Simulation summary

| Crystal | Space group | Case | Method | Average volume per atom [Å³/atom] | measured |
|---|---|---|---|---|---|
| VMo2C | P63/mmc, No. 194 | - | PET-OMat-S (machine-learned potential) | 13.2 | - |
| RuO2 | P42/mnm | -1.5% biaxial strain in the (110) plane | DFT (PBEsol) | 10.1 | unstrained RuO2 (P42/mnm): volume = 10.45 Å³/atom (diffraction) |